{"formula": "Al5NP4", "sg": "Imm2, No. 44", "case": "[010] axis strained uniaxially by -0.8%", "xc": "PBE+D3", "theoretical minimum direct band gap [eV]": 0.583}
{"formula": "TaNbO5", "sg": "Cm, No. 8", "case": "(001) biaxial strain, ε = -0.75%", "xc": "HSE06@PBE", "theoretical minimum direct band gap [eV]": 4.885}
{"formula": "ordered AlP0.25As0.75", "sg": "Pmm2, No. 25", "xc": "GGA-PBE", "theoretical minimum direct band gap [eV]": 1.448}
{"formula": "CuPt-ordered GaP0.5As0.5", "sg": "R3m, No. 160", "measured": "GaP0.5As0.5 (alloy, F-43m): smallest direct gap = 2.04 eV (polycrystal, 1e+17 carriers per cm³, 300 K, electroreflectance)", "xc": "GW (G₀W₀@PBE)", "theoretical minimum direct band gap [eV]": 1.847}
{"formula": "ordered Cs1.5Rb1.5OBr", "sg": "Fmmm, No. 69", "case": "(001) biaxial strain, ε = +3%", "xc": "PBE0@PBE", "theoretical minimum direct band gap [eV]": 2.238}
{"formula": "ordered Ge0.75Si0.25", "sg": "C2/m, No. 12", "xc": "HSE", "theoretical minimum direct band gap [eV]": 0.479}
{"formula": "aluminum antimonide", "sg": "F-43m, No. 216", "case": "(111) biaxial strain, ε = -1.2%", "measured": "unstrained AlSb (F-43m): smallest direct gap = 2.27 eV (300 K)", "xc": "HSE06@PBE", "theoretical minimum direct band gap [eV]": 2.265}
{"formula": "strontium titanate", "sg": "P4/mbm, No. 127", "measured": "SrTiO3 (perovskite, Pm-3m): smallest direct gap = 3.75 eV (ellipsometry)", "xc": "rSCAN", "theoretical minimum direct band gap [eV]": 2.333}